Simulation summary

Ca$_4$Ga$_3$Si$_5$ [Pmm2]
functional: r²SCAN
volume: 21.1 Å³ per atom

Ni2ZrGe [P63/mmc]
functional: r²SCAN
volume: 14.2 Å³ per atom

beta-iron tetraphosphide
functional: r²SCAN
volume: 14.2 Å³ per atom
experiment: volume 14.55 Å³/atom (diffraction)

AlS$_4$ [I4$_1$/amd]
functional: r²SCAN
volume: 25.1 Å³ per atom

stannous telluride [P6$_3$/mmc]
functional: r2SCAN+rVV10
volume: 32.1 Å³ per atom
experiment: SnTe (Fm-3m): volume 31.11 Å³/atom (diffraction)

ScZr$_3$N$_4$ [Pm-3m]
functional: r²SCAN
volume: 11.9 Å³ per atom

Cu3Au-type PtCu$_3$
functional: r²SCAN
volume: 12.5 Å³ per atom

ThIrBeSi$_2$ [I4mm]
functional: r2SCAN+rVV10
volume: 16.7 Å³ per atom

NaLi$_2$ [Fd-3m]
functional: r²SCAN
volume: 27.1 Å³ per atom

CsPd$_4$PTe$_2$ [P4/mmm]
functional: r²SCAN
volume: 23.8 Å³ per atom

Sr$_2$MgAl$_2$ [Immm]
functional: r²SCAN
volume: 30.3 Å³ per atom

lanthanum cobalt manganese oxide [C2/m]
functional: r²SCAN
volume: 11.7 Å³ per atom

KTa$_3$S$_6$ [R32]
functional: r2SCAN+rVV10
volume: 23.5 Å³ per atom

ScBr$_2$O$_4$(ClO$_2$) [C2]
functional: LDA
volume: 20.5 Å³ per atom

PbMg$_2$SnO$_6$ [R3]
functional: HSE06
volume: 11.6 Å³ per atom

NaBa$_2$H$_2$I$_3$ [I4/mmm]
functional: r²SCAN
volume: 31.6 Å³ per atom

Li$_2$LaAl [Fm-3m]
functional: r²SCAN
volume: 21.4 Å³ per atom

K2Ge2Se5 [C2/c]
functional: r2SCAN+rVV10
volume: 30.3 Å³ per atom
experiment: K2Ge2Se5 (P21/m): volume 32.08 Å³/atom (diffraction)

LuBr2 [P-3m1]
functional: r2SCAN+rVV10
volume: 27.0 Å³ per atom

rubidium germanium trichloride [P2$_1$/m]
functional: rev-vdW-DF2
volume: 30.4 Å³ per atom
experiment: volume 30.86 Å³/atom (diffraction)

In$_3$TaTe$_4$ [I-43m]
functional: rev-vdW-DF2
volume: 34.7 Å³ per atom

Lu4Se3S [R-3m]
functional: r²SCAN
volume: 21.4 Å³ per atom

aluminium thiophosphate [P-42c]
functional: r²SCAN
volume: 25.6 Å³ per atom
experiment: AlPS4 (P222): volume 23.99 Å³/atom (diffraction)

Li$_2$CrF$_6$ [P4$_2$/mnm]
functional: r2SCAN+U
volume: 10.2 Å³ per atom
experiment: Li2CrF6 (P21/c): volume 10.38 Å³/atom (diffraction)

ScInSe$_2$ [R-3m]
functional: r2SCAN+rVV10
volume: 25.0 Å³ per atom

Sr$_3$Pb$_5$TeBr$_{14}$ [Imm2]
functional: HSE06+D3
volume: 29.9 Å³ per atom

SrTeO3 [P21/m]
functional: r²SCAN
volume: 16.6 Å³ per atom
experiment: SrTeO3 (C2): volume 17.89 Å³/atom (295 K, diffraction)

3R-Ta2CS2 [R-3m]
functional: r2SCAN+rVV10
volume: 15.8 Å³ per atom

strontium digallide [Imma]
functional: r²SCAN
volume: 23.4 Å³ per atom

CsSb$_3$O$_4$Br$_2$ [Amm2]
functional: r²SCAN
volume: 22.8 Å³ per atom

Na$_2$SnS$_3$ [C2/m]
functional: r2SCAN+rVV10
volume: 20.9 Å³ per atom

HfNiP [Pnma]
functional: r²SCAN
volume: 13.7 Å³ per atom